DFT results

1T-vanadium ditelluride, -4.5% isotropic strain within the (0001) plane
functional: HSE06+D3(BJ)
remark: without LO-TO splitting
highest zone-center phonon: 278 cm-1

lithia (Fm-3m, #225), uniaxially strained by +1.5% along [001]
functional: BEEF-vdW
remark: without LO-TO splitting
highest zone-center phonon: 605 cm-1
experiment: unstrained Li2O (antifluorite, Fm-3m): highest zone-centre phonon = 520 cm⁻¹ (powder, Raman spectroscopy)

Ta2AlC MAX phase, +1.2% isotropic strain within the (10-10) plane
functional: r2SCAN meta-GGA
remark: without LO-TO splitting
highest zone-center phonon: 671 cm-1

CaSr4Se3S2 (Cm)
functional: r2SCAN meta-GGA
remark: without LO-TO splitting
highest zone-center phonon: 229 cm-1

HfTi2S4Se2 (P-3m1, #164)
functional: r2SCAN+D3(BJ)
remark: without LO-TO splitting
highest zone-center phonon: 358 cm-1

La2PtPdP2 (P-6m2, #187), (0001) plane strained biaxially by +2%, remaining dimensions unchanged
functional: r2SCAN meta-GGA
remark: without LO-TO splitting
highest zone-center phonon: 238 cm-1

PbSnZn2Te4 (I-4, #82)
functional: r2SCAN meta-GGA
remark: without LO-TO splitting
highest zone-center phonon: 166 cm-1

MoAl (Pm-3m, #221)
functional: HSE06 hybrid DFT
remark: without LO-TO splitting
highest zone-center phonon: 330 cm-1

Mg2HgZn2Te5 (R3m, #160)
functional: HSE06 hybrid DFT
remark: without LO-TO splitting
highest zone-center phonon: 283 cm-1

MgZn3S2Te2 (C2), +1.6% uniaxial strain along [100], other dimensions held
functional: GGA-PBEsol
remark: without LO-TO splitting
highest zone-center phonon: 341 cm-1

ReRh2 (Immm)
functional: HSE06 hybrid DFT
remark: without LO-TO splitting
highest zone-center phonon: 250 cm-1

In4BAs4Sb (R3m)
functional: r2SCAN meta-GGA
remark: without LO-TO splitting
highest zone-center phonon: 598 cm-1

Cu2Ga2STe3 (C2)
functional: r2SCAN meta-GGA
remark: without LO-TO splitting
highest zone-center phonon: 301 cm-1

CaLa2Te3 (P-3m1, #164), +1.8% shear, axes [0001] and [1-100]
functional: HSE03
remark: without LO-TO splitting
highest zone-center phonon: 174 cm-1

SrBi2O4 (C2/m), -2% uniaxial strain along [001]
functional: r2SCAN+D3(BJ)
remark: without LO-TO splitting
highest zone-center phonon: 679 cm-1

MgZn4S4Te (R3m)
functional: GGA-PBEsol
remark: without LO-TO splitting
highest zone-center phonon: 376 cm-1

IrAg7 (Fm-3m)
functional: GGA-PBEsol
remark: without LO-TO splitting
highest zone-center phonon: 195 cm-1

AlBP2 (P-4m2)
functional: GGA-PBEsol
remark: without LO-TO splitting
highest zone-center phonon: 694 cm-1

H3SBr (R3m), +3% uniaxial strain along [1-100], other dimensions held
functional: optB88-vdW
remark: without LO-TO splitting
highest zone-center phonon: 2179 cm-1

AlBSb2 (P-4m2, #115)
functional: DFT-LDA
remark: without LO-TO splitting
highest zone-center phonon: 543 cm-1

Cs2LiAlCl6 (Fm-3m, #225)
functional: GGA-PBEsol
remark: without LO-TO splitting
highest zone-center phonon: 337 cm-1

ZrTi2Se6 (P-3m1), -3.6% uniaxial strain along [1-100], other dimensions held
functional: r2SCAN+D3(BJ)
remark: without LO-TO splitting
highest zone-center phonon: 314 cm-1

Cd2SnS2Te (P3m1, #156)
functional: r2SCAN meta-GGA
remark: without LO-TO splitting
highest zone-center phonon: 234 cm-1

NiPtAl2 (P4/mmm, #123), uniaxial strain ∥ [001]: +1.6%, transverse dimensions constant
functional: GAM
remark: without LO-TO splitting
highest zone-center phonon: 342 cm-1